| crystal | symmetry | system | method | mean atomic volume [Å³/atom] | measured |
|---|---|---|---|---|---|
| cubic ordered Ge$_{0.125}$Si$_{0.875}$ | P$\bar{4}$3m | [111] axis strained uniaxially by +1% | GFN1-xTB (tight binding) | 22 | - |
| tetragonal Fe$_2$Ni$_3$ | I4/mmm | - | EAM (force field) | 11 | - |
| rhombohedral CoMn | R$\bar{3}$m | [11$\bar{2}$0] axis strained uniaxially by +1% | MEAM (force field) | 12 | - |
| tetragonal CrCsF$_7$Rb$_2$ | P4/mbm | - | PBE+U | 19 | - |
| rhombohedral C$_8$MoSi$_7$ | R3m | pressurized to 2 GPa | DFT-PBE | 11 | - |
| ε-indium monoselenide | P$\bar{6}$m2 | (0001)-plane biaxial strain: -1% | PBE+D3(BJ) | 29 | - |
| monoclinic Ag$_2$MgSe$_4$Sn | C2/m | - | PET-OMAD-S (machine-learned potential) | 21 | - |
| rutile hafnium oxide | - | - | DFT-PBE | 13 | HfO2 (P21/c): volume 11.53 Å³/atom (diffraction) |